Computed values

[isotropic Eliashberg theory in r2SCAN] V8N (P42/mnm): superconducting transition temperature from isotropic Eliashberg theory = 4.6 K
[r2SCAN+U with independent particles and r2SCAN+U's gap, where absorption reaches 1 per μm] Cu3Mo2O9 (Pnma) (remark: by direct transitions alone, 0.10 eV above the indirect gap): photon energy at which the absorption coefficient reaches 1 μm⁻¹ = 2.21 eV
[r2SCAN meta-GGA] (100) Ti₄CN₃ surface (Pm3̄m): surface energy σ = 1.52 J/m^2
[rev-vdW-DF2] CdI2-type hafnium diselenide: crystallographic density Dx = 7.48 g/cm3, decomposition energy (negative if stable) = -164 meV atom⁻¹; vs expt.: density = 7.46 g/cm³
[r2SCAN+rVV10] ordered Mg₀.₅Zn₀.₅Te₀.₅S₀.₅ (R3m): largest principal value of the r2SCAN BTE lattice thermal conductivity tensor at 300 K = 17.49 W/(m·K)
[HSE06 hybrid DFT] HgCd₂SeS₂ (Cmc2₁): calculated electronic band gap = 1.39 eV
[vdW-DF-cx] YPSe4 (P-1): volume = 26.1 A^3/atom
[r2SCAN meta-GGA] Na₄Sr₂MgSi₂N₆ (C2/m): calculated electronic band gap = 2.12 eV
[r2SCAN meta-GGA] Sc₃Ir₂Cu (Cmmm): rigidity modulus = 61 GPa, E-modulus = 160 GPa
[r2SCAN+rVV10, at 300 K with vibrations] rhombohedral antimony (R3̄m): V(300 K) from r2SCAN with phonon contributions = 31.00 A^3/atom; vs expt.: volume = 30.20 Å³/atom (diffraction)
[HSE06 hybrid DFT] ordered Zr₀.₂₅Ti₀.₇₅SnO₃ (I4mm): formation energy per atom = -2.35 eV per atom
[G0W0 with spin-orbit coupling] ordered AgGaTe₀.₅S₁.₅ (C2): calculated electronic band gap = 1.97 eV
[optB86b-vdW] silicon disulfide (SiS₂) (P2₁/c): volume = 22.8 A^3/atom; vs expt.: SiS2 (I-42d): volume = 21.34 Å³/atom (diffraction)
[r2SCAN meta-GGA] L12 TiIr3 (Pm-3m): crystallographic density Dx = 18.16 g/cm3, decomposition energy (negative if stable) = -106 meV atom⁻¹, cohesive energy = 7.30 eV per atom, DOS at EF = 0.67 per eV per atom
[Boltzmann equation in PET-MAD, on a structure that the potential relaxed and DFT didn't] orthorhombic calcium titanate (Pnma), temperature: 300: off-diagonal fraction κOD/κL at 300 K (phonon Boltzmann transport, MLFF) = 30.76 %, Γ_4ph/Γ_total of heat-carrying modes (300 K, BTE, ML potential) = 15.1 %, thermal-conductivity-weighted median phonon mean free path at 300 K from the BTE with a machine-learning interatomic potential = 2.8 nm, lattice contribution to the a-axis thermal conductivity at 300 K (MLFF + BTE) = 4.72 W/(m·K), b-axis lattice thermal conductivity at 300 K (machine-learned interatomic potential, phonon BTE) = 4.56 W/(m·K), c-axis κ_lat at 300 K from Boltzmann transport with a machine-learned force field = 4.19 W/(m·K); vs expt.: thermal conductivity = 0.0473 W/(cm K) (317.8 K), thermal conductivity = 4 W/(m K) (295 K)
[r2SCAN+rVV10] BaCaMgAs₂ (Cmc2₁): compression modulus = 45 GPa